DFT results

With RPBE, we obtain for MnRu₂Ge in Fm-3m, cubic a spin moment of Mn of 3.11 μB. Experiment gives it an ordered moment of 3.8 μB (for Mn, neutron diffraction).